Computed values

Task: estimate the DD-PBE0 result for tetragonal Rb₂SeBr₄ in I4/mmm, No. 139.
Answer: calculated minimum direct band gap 4.380 eV

Measurements on CdGeAs2 (I-42d) find a band gap of 0.53 eV (chalcopyrite, 298 K).
Task: estimate the DFT-HSE06 result for chalcopyrite CdGeAs2 in I-42d.
Answer: calculated minimum direct band gap 0.428 eV

Experimentally, Al0.75Ga0.25N (alloy, wurtzite, P63mc) has a band gap of 5.25 eV (film, 300 K, deep-UV photoluminescence).
Task: estimate the optB86b-vdW result for GaAl3N4 in R-3m (-2% biaxial strain in the (0001) plane).
Answer: calculated minimum direct band gap 4.122 eV

Q: What does HISS+SOC give for NaLi2AcP2 in P-3m1?
A: The calculated minimum direct band gap is 2.047 eV.